Simulation summary

Crystal  Symmetry  Case  observed  Method  Mean atomic volume [A^3/atom]
rock-salt MgS  -  -  volume = 17.61 Å³/atom (diffraction)  PET-MAD-S 1.6 (machine-learned potential)  17.6
β-cristobalite O2Si  I-42d, No. 122  +2% uniaxial deformation along [001]  unstrained O2Si (P3121): volume = 12.56 Å³/atom (diffraction)  DFT (PBEsol)  15.4
chalcopyrite CuTe2Tl  -  -  -  r2SCAN meta-GGA  31.4
rhombohedral BInPSb  R3m, No. 160  (0001) in-plane biaxial strain of -1.5%  -  PET-MAD-S 1.6 (machine-learned potential)  21.2